First-principles data

| compound | space group | system | method | remark | result | experimental value |
|---|---|---|---|---|---|---|
| PbCuAsS3 | Pmn21 | - | r2SCAN+D3 | - | volume 22.3 Å³ per atom | volume = 22.49 Å³/atom (diffraction) |
| jeppeite (K2Ti6O13) | C2/m, monoclinic | - | hybrid DFT (HSE06) | - | volume 12.6 Å³ per atom | volume = 12.73 Å³/atom (diffraction) |
| lanthanum zirconium oxide (La2Zr2O7) | Fd-3m, cubic | - | optB86b-vdW | - | volume 14.3 Å³ per atom | volume = 14.26 Å³/atom (diffraction) |
| chalcopyrite AgInTe2 | - | - | hybrid DFT (HSE06) | - | calculated band gap 1.01 eV | band gap = 1.0 eV (bulk) |
| 3C-SiC | F-43m, cubic | - | vdW-DF-cx | - | longitudinal speed of sound 12.1 km/s; transverse speed of sound 7.64 km/s; Debye temperature 1134 K | longitudinal speed of sound = 11.2 km/s (cubic), Debye temperature = 1200 K (3C, quoted as acoustic-phonon Debye temperature, approximate); SiC (phase not stated): transverse speed of sound = 7.43 km/s (ultrasonic) |
| beta-CdTeO3 | Pnma | - | DFT (PBEsol) | - | calculated least direct gap 2.67 eV | - |
| CsCl-type HfRu | - | - | OFR2 | - | lattice constant a 3.213 Å | a = 3.233 Å (diffraction) |
| intermetallic Mn3Sn | P6_3/mmc, hexagonal | - | r2SCANh | in its own antiferromagnetic order | net moment 0.00 μB per atom | - |
| orpiment (As2S3) | - | - | DFT (PBEsol) | - | calculated least direct gap 1.74 eV | As2S3 (phase not stated): smallest direct gap = 2.8 eV (single crystal, absorption) |
| strontium gallium sulfide (SrGa2S4) | Fddd, orthorhombic | - | DFT (r2SCAN) | - | energy of formation -1.38 eV per atom | - |
| rhombohedral SbI3 | R-3 | on the r2SCAN+rVV10 structure | LAK | - | calculated least direct gap 2.33 eV | band gap = 2.3 eV |
| alpha-WCl6 | - | - | r2SCAN+rVV10 | - | energy of formation -1.12 eV per atom | formation enthalpy = -602.5 kJ/mol, or -0.8921 eV/atom (298 K) |